DFT results

At the PBEsol level, half-Heusler MgCuSn shows a formation enthalpy of -0.2 eV/atom.

At the MACE-MPA-0 (machine-learned potential) level, Ba2IrZnN (P4/mmm) (-2% strain applied along the [110] axis) shows an energy difference ΔE with respect to the unstrained lattice of 0.588 meV/atom and an applied uniaxial stress (σ > 0 for tension) of -0.349 GPa.

At the PBEsol level, Mg3CdO4 (P4/nmm) shows a C13 of 100.4 GPa, a C33 of 248.6 GPa, a C44 of 93.88 GPa, a Hill-averaged Poisson ratio of 0.261, a vL (polycrystal) of 7.405 km/s and a transverse elastic wave velocity in the polycrystal of 4.212 km/s.

At the r²SCAN+SOC level, TiAgZn2 (Fm-3m) (same cell size and shape as ZrAgZn2) shows a D(E) averaged from about 0.2 eV below to about 0.2 eV above EF of 0.638 states/eV per atom and a mean Fermi speed of 3.359 10⁵ m/s.

According to PET-OMat-S (machine-learned potential), Mg2CdBN3 (P6_3/mmc) has a volume of 14 Å³/atom.

According to PET-MAD-S 1.6 (machine-learned potential), rock-salt GaP (Fm-3m) (remark: without LO-TO splitting) has a top zone-centre optical mode of 132 1/cm. As measured, GaP (zinc blende, F-43m) has a highest zone-centre phonon of 367.3 cm⁻¹ (300 K, Raman scattering).

According to r2SCAN, zinc-blende HgS (under +1.2% shear between [110] and [001]) has an energy difference ΔE with respect to the unstrained lattice of 0.257 meV/atom and a shear component of the stress tensor of 0.268 GPa.

According to HSE06+BSE, MgZrO3 (R-3) (same cell size and shape as MgTiO3) has an electron–hole binding energy of the lowest direct excitonic state of 0.873 eV, a lowest dipole-allowed exciton energy of 5.411 eV and a real part of the complex refractive index at 589 nm with excitonic effects of 2.088.

At the r2SCAN level, CrC2 (P6/mmm) (remark: not the ground state) shows a magnetization M of 0.8 μ_B/atom.

At the HSE06 level, InGa4PAs4 (R3m) (P = 1 GPa) shows a volume of 23 Å³/atom.

At the r2SCAN level, A-type Y2O3 (+2.25% strain applied along the [1-100] axis) shows an average transverse strain of -0.901 %.

According to LDA, ordered GeS0.5Te0.5 (Cm) has a volume of 22 Å³/atom.

At the rev-vdW-DF2 level, Hf2ZnN (P6_3/mmc) (P = 3 GPa) shows a volume of 15 Å³/atom.

At the r²SCAN+D4 level, RbO2Cl (Cmcm) (remark: without LO-TO splitting) shows a top zone-centre optical mode of 826 1/cm.

According to B1WC, TlPS2Se2 (P1) (same cell size and shape as InPS2Se2) has a computed band gap of 2.0 eV.

According to r2SCAN, CaAuSi (P4/nmm) (same cell size and shape as CaRhSi) has a room-temperature resistivity of 48 μΩ·cm.

According to PBEsol, RuPt2Al4 (R-3m) (+1% strain applied along the [0001] axis) has a lowest optical-branch frequency at the BZ center (negative for an imaginary mode) of 93.27 1/cm.

According to MACE-MPA-0 (machine-learned potential), SrRhGa (P4/nmm) (-0.75% equibiaxial strain in (001)) has an energy difference ΔE with respect to the unstrained lattice of 0.724 meV/atom and a mean in-plane stress σ∥ (positive = tensile) of -0.631 GPa.

At the PBEsol level, K2NaLiTe2 (P-4m2) shows a static relative permittivity of 9.

According to HSE06, Cu2InGaSe3S (P1) (remark: without LO-TO splitting) has a top zone-centre optical mode of 323 1/cm.

According to PBEsol, ZnSn2C3N6 (C2/m) (P = 16 GPa) (remark: without LO-TO splitting) has a top zone-centre optical mode of 2045 1/cm.

At the r2SCAN level, ReSSe (F-43m) shows an electron effective mass of 0.42 m_e.

At the r2SCAN level, CsSrH2F (P4/mmm) (at 1.5 GPa) shows a volume of 21 Å³/atom.

At the PBEsol level, ordered Si0.5Sn0.25Ge0.25 (Cc) (-1% strain applied along the [001] axis) (remark: without LO-TO splitting) shows a top zone-centre optical mode of 486 1/cm.